NiAsSe (P213): calculated and measured properties

Lattice constant a. Calculations give 5.781 Å with GGA-PBEsol and 5.879 Å with GGA-PBE. Experiment gives 5.847 Å (diffraction) and 5.845 Å.

Volume. Calculations give 16.93 Å³/atom with GGA-PBE, 16.62 Å³/atom with r²SCAN, 16.1 Å³/atom with GGA-PBEsol, 16.13 Å³/atom with PET-OMAD-S (machine-learned potential), 16.84 Å³/atom with SevenNet-l3i5 (machine-learned potential), 16.59 Å³/atom with rSCAN, 16.42 Å³/atom with r2SCAN+rVV10, 15.74 Å³/atom with DFT-LDA and 16.85 Å³/atom with PET-OMat-S (machine-learned potential). Experiment gives 16.66 Å³/atom (diffraction).